Simulation summary

BAlN2 (P-4m2) was studied in PBEsol, where its shear modulus (Hill average) equals 176.2 GPa, its Young's modulus (Hill average) equals 433.9 GPa, its elastic constant C11 equals 562.6 GPa, its elastic constant C12 equals 44.70 GPa and its elastic constant C13 equals 174.1 GPa.
Measurements on ZnS (F-43m) find a band gap of 3.84 eV (β, zincblende). zinc-blende ZnS was studied in HSE06@PBE, where its theoretical smallest direct gap equals 3.306 eV.
Within PBEsol, HfZrNbN3 (P-3m1) (-1.5% biaxial strain in the (0001) plane) is found to have a volume of 11.0 Å³ per atom.
Within WC, Ba2ZrSnO6 (P4/mmm) (remark: doubtful) is found to have a hole mass (harmonic mean over directions) of 1.148 m_e.
Within PBE, ScInN2 (R-3m) is found to have an elastic constant C13 of 87.35 GPa, an elastic constant C33 of 337.7 GPa and an elastic constant C44 of 77.16 GPa.
Within PBEsol, Sn5Si3 (P-43m) (remark: without LO-TO splitting) is found to have a top optical phonon of 326 cm⁻¹.
Within PBEsol, Cs2KSbI6 (Fm-3m) is found to have a mean electron mass of 0.36 electron masses.
BaSrPb2O6 (P4/mmm) was studied in PBE, where its energy of formation equals -1.56 eV per atom.
Within SevenNet-0 (machine-learned potential), Co4GeSi3 (R3) is found to have a volume of 11.2 Å³ per atom.
TiSnS3Se (P3m1) (+0.8% biaxial strain in the (0001) plane) was studied in MACE-MPA-0+D3(BJ) (machine-learned potential) (remark: without LO-TO splitting), where its top optical phonon equals 349 cm⁻¹.
In the lab, NaPb (I41/acd) shows a formation enthalpy of -11 kcal/mol (298 K). Within PBEsol, NaPb (Pm-3m) is found to have an energy of formation of -0.12 eV per atom.
When InAs (F-43m) is measured, the highest zone-centre phonon is 214.8 cm⁻¹. zinc-blende InAs (F-43m) was studied in SevenNet-l3i5+D3(BJ) (machine-learned potential) (remark: without LO-TO splitting), where its top optical phonon equals 202 cm⁻¹.
Experimentally, Ga4PAs3 (alloy, F-43m) has a band gap of 1.72 eV (film, photoluminescence). Within HSE06@PBE, Ga4PAs3 (I-42m) (-4.5% biaxial strain in the (001) plane, other dimensions held) is found to have a theoretical band gap of 1.65 eV.
In the lab, PbSb2O6 (P-31m) shows a volume of 14.49 Å³/atom (diffraction). PbSb2O6 (R-3m) was studied in PBE, where its volume equals 13.5 Å³ per atom.
SnGe (F-43m) (-1% biaxial strain in the (110) plane) was studied in PBE, where its density of states within about 0.2 eV of the Fermi level equals 0.058 states/eV per atom, its energy relative to the unstrained cell equals 1.703 meV/atom and its mean in-plane stress, positive in tension equals -0.953 GPa.
Within WC, Ga2GeSiO7 (Cm) (remark: doubtful) is found to have a hole mass (harmonic mean over directions) of 2.411 m_e.
Within TPSS, HfTi5N6 (C2/m) (+1.6% uniaxial strain along [100]) is found to have a density of states within about 0.4 eV of the Fermi level of 0.400 states/eV per atom.
Within PBE, H2SnMoO6 (R-3) is found to have an energy of formation of -1.25 eV per atom.
Sc4AlN5 (R-3m) was studied in PBEsol, where its density equals 4.345 g/cm³, its mean distance to the nearest neighbour equals 2.186 Å, its lattice constant a equals 3.110 Å, its lattice constant c equals 37.90 Å and its mean distance from the Al site to its 6 nearest neighbours equals 2.119 Å.
Experiment gives SiC (3C, F-43m) a formation enthalpy of -62.7 kJ/mol (298 K). Within optB86b-vdW, SiC (R3m) (remark: doubtful: it includes the strain energy of another functional's geometry) is found to have an energy of formation of 0.49 eV per atom.
Within MS2, Pb2HfTiO6 (Pmm2) (-0.8% biaxial strain in the (001) plane) is found to have a theoretical band gap of 2.48 eV.
HfSnO4 (P21/c) (+3% uniaxial strain along [001]) was studied in PBEsol, where its static permittivity equals 18.9.
Within LDA, Mo6PtAl (Pm-3) is found to have a theoretical band gap of 0.00 eV.
HfTaSi2 (Pmm2) (at 2.5 GPa) was studied in r2SCAN, where its density of states within about 0.4 eV of the Fermi level equals 0.415 states/eV per atom.
Within PBE, a two-dimensional (2D) nanosheet of Mo2SeS3 (+1.6% uniaxial strain along a shortest lattice vector, other dimensions held) is found to have a mean electron mass of 0.46 electron masses.
GaAl3N4 (P-43m) (-2% biaxial strain in the (001) plane) was studied in r2SCAN, where its energy relative to the unstrained cell equals 7.985 meV/atom and its mean in-plane stress, positive in tension equals -6.425 GPa.
HfPt2NiSi4 (Pm) was studied in r2SCAN, where its lattice constant a equals 5.615 Å, its lattice constant b equals 3.646 Å, its lattice constant c equals 6.013 Å, its density equals 9.983 g/cm³, its mean distance to the nearest neighbour equals 2.399 Å and its β of the conventional cell equals 91.92 °.
EuPbTi2O6 (P4/mmm) was studied in PBEsol, where its energy of formation equals -2.86 eV per atom.
TiSiO4 (Cmmm) (+1.5% biaxial strain in the (001) plane) was studied in PBEsol, where its longest distance from O to its first shell of neighbours equals 2.032 Å and its strain normal to the (001) plane equals -0.807 %.
As measured, PtMn (P4/mmm) has a band gap of 0 eV (metallic, no gap). Within LAK, PtMn (P4/mmm) is found to have a theoretical band gap of 0.00 eV.
CaCu2Ge2 (I4/mmm) (on the lattice of CeCu2Ge2) was studied in SCAN, where its density of states within about 0.2 eV of the Fermi level equals 0.286 states/eV per atom.
HfWO5 (Pm) was studied in PET-OMat-S (machine-learned potential), where its shear modulus (Hill average) equals 61.25 GPa, its Young's modulus (Hill average) equals 156.4 GPa, its Poisson's ratio (Hill average) equals 0.277, its longitudinal speed of sound in a polycrystal equals 5.196 km/s, its transverse speed of sound in a polycrystal equals 2.888 km/s and its elastic Debye temperature equals 394.6 K.